crystal  symmetry  case  theory  remark  result  measured
InBN2  R3m  at 10 GPa  AM05  -  calculated E<sub>g</sub> 0.91 eV  -
LiAlO2  P41212  +1% biaxial strain in the (001) plane, other dimensions held  PET-OMAD-S (machine-learned potential)  -  strain energy 1.311 meV per atom; avg. in-plane stress (+ = tension) 1.962 GPa  -
HfPtS4  P2/m  -4.5% uniaxial strain along [001]  HSE06@PBE  -  calculated E<sub>g</sub> 1.06 eV  -
collapsed tetragonal CaFe<sub>2</sub>As<sub>2</sub>  -  -0.8% (110) biaxial strain  WC  -  calculated E<sub>g</sub> 0.00 eV  -
zinc blende InAs  No. 216  -  revPBE  -  V/N 30.1 Å³ per atom  volume 27.79 Å³/atom (diffraction)
WP  No. 186  -  DFT (r2SCAN)  doubtful: it includes the strain energy of another functional's geometry  energy relative to the WC-type phase 582.6 meV per atom  -
Be<sub>3</sub>CaO<sub>4</sub>  No. 121  -  hybrid DFT (HSE06)  -  calculated lowest direct band-gap energy E<sub>dir</sub> 6.799 eV  -
SrCaTi2O6  I-42m  -  DFT (PBE)  -  calculated E<sub>g</sub> 2.14 eV  -
diamond cubic Si  -  -  DFT (PBEsol)  -  calculated E<sub>g</sub> 0.51 eV  band gap 1.17 eV (indirect)
InGa<sub>2</sub>P<sub>3</sub>  No. 156  -  GW (G0W0 from PBE)  -  calculated lowest direct band-gap energy E<sub>dir</sub> 1.747 eV  -
V  No. 229  -  DFT (r2SCAN)  -  V/N 13.3 Å³ per atom  volume 13.82 Å³/atom (diffraction)
InGa<sub>2</sub>Sb<sub>3</sub>  No. 44  -1% (001) biaxial strain  PET-MAD-S 1.6 (machine-learned potential)  -  V/N 30.5 Å³ per atom  -
Sr<sub>2</sub>RuNbO<sub>6</sub>  No. 12  +0.8% (001) biaxial strain  DFT (PBEsol)  -  unit-cell edge length a 9.759 angstrom; b-axis length 5.623 angstrom; lattice parameter c 5.598 angstrom; density 6.202 g cm⁻³; average nearest-neighbor distance 2.104 angstrom; minimum first-shell distance around Sr 2.593 angstrom  -
Ge<sub>3</sub>Sn  No. 225  keeping the Ni<sub>3</sub>Sn lattice  DFT (PBEsol)  -  electronic density of states near the Fermi level (within about 0.2 eV) 0.414 states/eV per atom; mean Fermi velocity ⟨v<sub>F</sub>⟩ 14.93 10⁵ m/s  -
β1-PdZn  -  uniaxial ε_[001] = +1.6%, ε<sub>⊥</sub> = 0  DFT (PBEsol)  -  average nearest-neighbor distance 2.645 angstrom; minimum first-shell distance around Pd 2.645 angstrom; longest Pd–neighbour distance in the first coordination sphere 2.851 angstrom  -
TaW<sub>2</sub>MoP<sub>4</sub>  No. 25  -  SevenNet-0 (machine-learned potential)  -  V/N 14.9 Å³ per atom  -
β-Si<sub>3</sub>N<sub>4</sub>  -  +0.75% [0001] uniaxial strain  HSE06@PBE  -  calculated lowest direct band-gap energy E<sub>dir</sub> 5.853 eV  unstrained Si3N4 (γ, spinel, Fd-3m): band gap 5.05 eV (direct)
PrMn<sub>10</sub>Si<sub>2</sub>  No. 129  -  DFT (PBE)  -  unit-cell edge length a 8.465 angstrom; lattice parameter c 4.753 angstrom  -
CdHgTe<sub>2</sub>  No. 156  -  DFT (PBEsol)  -  density 6.893 g cm⁻³; average nearest-neighbor distance 2.809 angstrom; unit-cell edge length a 4.586 angstrom; lattice parameter c 7.516 angstrom; average nearest-neighbor distance at the 4-coordinate Te site 2.812 angstrom  -
cubic SrRuO<sub>3</sub>  -  -  DFT (PBEsol)  -  spin polarization around the Fermi energy 9.66 %; G<sub>H</sub> 79.75 GPa; E<sub>Hill</sub> 208.8 GPa; C11 310.7 GPa; C12 117.9 GPa; C44 70.26 GPa  SrRuO3 (Pnma): shear modulus 60.1 GPa (sound velocities), Young's modulus 161 GPa (sound velocities)
CdZnSSe  No. 25  P = 1.5 GPa  HSE06@PBE  -  calculated lowest direct band-gap energy E<sub>dir</sub> 2.006 eV  Cd0.5Zn0.5S0.5Se0.5 (wurtzite, P63mc): band gap 2.45 eV (film, 300 K, optical transmission)
B2 AuZn  -  -  DFT (r2SCAN)  -  electronic density of states near the Fermi level (within about 0.2 eV) 0.226 states/eV per atom; mean Fermi velocity ⟨v<sub>F</sub>⟩ 15.89 10⁵ m/s  -
Re<sub>2</sub>S<sub>3</sub>Se  -  nanosheet  DFT (PBEsol)  -  average nearest-neighbor distance 2.402 angstrom; thickness excluding van der Waals radii 3.404 angstrom; unit-cell edge length a 3.027 angstrom; b-axis length 5.715 angstrom; average nearest-neighbor distance at the 6-coordinate Re site 2.432 angstrom  -
Sc<sub>4</sub>COCl<sub>4</sub>  -  nanosheet  DFT (PBE)  -  electronic density of states near the Fermi level (within about 0.2 eV) 0.304 states/eV per atom  -